Simulation summary

chalcopyrite silver aluminum selenide, (001)-plane biaxial strain: -0.5% | DFT-PBEsol | volume 24.0 Å3/atom [experiment: unstrained AgAlSe2 (I-42d): volume = 23.83 Å³/atom (diffraction)]
rhombohedral Co2Fe3Ni2 [R3m] | SevenNet-l3i5 (machine-learned potential) | volume 11.2 Å3/atom
monoclinic Ti2MoTe6 [C2/m] | DFT-HSE06 | spin polarisation of the electronic states near the Fermi level -10.50 % | maximum site-projected spin moment 1.532 Bohr magnetons
cubic Ni2SiSe4 [Fd-3m] | optPBE-vdW | B0 76 GPa
rhombohedral barium stannate (BaSnO3) [R-3m] | HSE06+BSE | index of refraction at 589 nm (excitons included) 1.998 [experiment: BaSnO3 (Pm-3m): refractive index = 2.07 (single crystal, at 800 nm, melt-grown, ellipsometry)]
monoclinic ordered W0.5Mo0.5S0.5Se1.5 [Pm], uniaxial [010] strain of +0.8% | r2SCAN+D3(BJ) | lattice parameter a 5.647 Å | unit-cell parameter b 3.294 Å | lattice parameter c 12.88 Å | ρ 7.605 g/cc | mean nearest-neighbor separation 2.465 Å | d_min(Mo–first shell) 2.408 Å
cubic Mn4Co8ZnIn3 [Pm-3m], (110)-plane biaxial strain: -1% | DFT-r2SCAN | net spin moment 1.41 μ_B/atom
K2ZnGeSe4 [P4/nbm] | DFT-r2SCAN | ΔHf -0.96 eV per atom
tetragonal PdNiSn2 [P4mm], (001)-plane biaxial strain: +4.5% | DFT-HSE06 | average DOS within approximately ±0.2 eV of the Fermi level 0.297 states/eV per atom | Fermi-surface average of vF 7.796 10⁵ m/s
Au6InSn [P-6m2] | LAK (remark: doubtful: it includes the strain energy of another functional's geometry) | ΔHf 0.03 eV per atom
trigonal Hf3Ta2CrN6 [P3m1] | SOGGA | net spin moment 0.18 μ_B/atom
monoclinic BaPdRhGe2 [C2] | DFT-r2SCAN | ΔHf -0.74 eV per atom
A15 V3Ge [Pm-3n], uniaxial [110] strain of +0.5% | vdW-DF3-opt1 | average DOS within approximately ±0.2 eV of the Fermi level 1.560 states/eV per atom | E(ε) − E(0) -0.110 meV per atom | uniaxial stress (tension positive) 0.243 GPa
Al2B3N3As2 [R3m] | r2SCAN+rVV10 | ρ 4.193 g/cc | mean nearest-neighbor separation 1.781 Å | lattice parameter a 2.867 Å | lattice parameter c 46.43 Å | average distance from the As site to the atoms in its nearest-neighbour shell 2.030 Å
hexagonal MgCu5 [P-62m] | DFT-PBEsol | lowest zone-centre optic mode frequency (negative when imaginary) 122.3 cm-1
tetragonal Mg3PtAg2 [P4/mmm] | DFT-PBEsol | average DOS within approximately ±0.2 eV of the Fermi level 0.321 states/eV per atom
monoclinic C3H3BrN2O3 [P21/m], (001)-plane biaxial strain: -1% | DFT (LDA) | electron effective mass 4.56 mₑ
orthorhombic Au2HgGeS4 [Pmn21] | MACE-MPA-0+D3(BJ) (machine-learned potential) | B0 40 GPa
monoclinic Cd5BeS3Te3 [Cm] | DFT-PBEsol | electron effective mass 0.11 mₑ
orthorhombic calcium orthostannate (Ca2SnO4) [Fddd] | DFT-PBEsol | ΔHf -2.42 eV per atom
Pb2CaB6O12 [R-3], -2.25% biaxial strain in the (0001) plane, other dimensions held | r2SCAN+rVV10 | mean nearest-neighbor separation 1.505 Å | d_min(B–first shell) 1.325 Å | first-shell B bond distance (max.) 1.395 Å
tetragonal MgAg2SnS4 [I-42m] | PBEsol0 | calculated direct gap Eg,dir 2.219 eV
rhombohedral tin disulfide (SnS2) [R-3m], uniaxial [1-100] strain of +2.4% | HSE06+D3 | calculated energy band gap 2.06 eV [experiment: SnS2 (P-3m1): band gap = 2.2 eV (n-type)]
orthorhombic tin(II) bromide (SnBr2) [Pnma], uniaxial [001] strain of +1.5% | DFT (LDA) | volume 28.9 Å3/atom
rhombohedral La2GaTe [R-3m] | DFT-HSE06 | calculated energy band gap 0.00 eV
orthorhombic RuZr2N [Immm], same cell size and shape as TiZr2N | rMS-RPBEl | average DOS within approximately ±0.2 eV of the Fermi level 0.927 states/eV per atom | Fermi-surface average of vF 2.505 10⁵ m/s
D022 VPt3 | DFT-r2SCAN | volume 14.7 Å3/atom [experiment: volume = 14.58 Å³/atom (diffraction)]
triclinic MgAs4S8 [P-1] | SevenNet-0 (machine-learned potential) (remark: doubtful: it includes the strain energy of another functional's geometry) | ΔHf -0.17 eV per atom
C6H3I2NSe3 [P-1] | HSE06+D3 | ρ 3.296 g/cc | mean nearest-neighbor separation 1.478 Å | lattice parameter a 7.314 Å | unit-cell parameter b 8.393 Å | lattice parameter c 10.64 Å | average distance from the Se site to the atoms in its nearest-neighbour shell 1.750 Å
InAl2As3 [Imm2] | DFT-PBEsol | arithmetic mean of the Voigt and Reuss shear moduli 34.79 GPa | VRH-averaged elastic modulus E 88.90 GPa | Poisson's ratio (Voigt–Reuss–Hill average) 0.278 | empirically estimated Vickers hardness 5.254 GPa | longitudinal sound speed in the polycrystalline material 5.042 km/s
In6NSb2PAs2 [Cm] | DFT-PBEsol | average DOS within approximately ±0.4 eV of the Fermi level 0.152 states/eV per atom
orthorhombic MnCoNi14 [Amm2] | DFT-r2SCAN | average DOS within approximately ±0.4 eV of the Fermi level 1.045 states/eV per atom | spin polarisation of the electronic states near the Fermi level -72.34 % | maximum site-projected spin moment 3.548 Bohr magnetons